{"compound": "Co3Sn2S2", "space_group": "R-3m", "system": "spins alternating (0001) planes", "method": "GGA-PBEsol", "average volume per atom [Å³ per atom]": 15.0, "experiment": "Co3Sn2S2 (R-3m): volume = 15.54 Å³/atom (diffraction)"}
{"compound": "Cu2Pt", "space_group": "C2/m", "method": "MACE-MPA-0 (machine-learned potential)", "average volume per atom [Å³ per atom]": 13.4}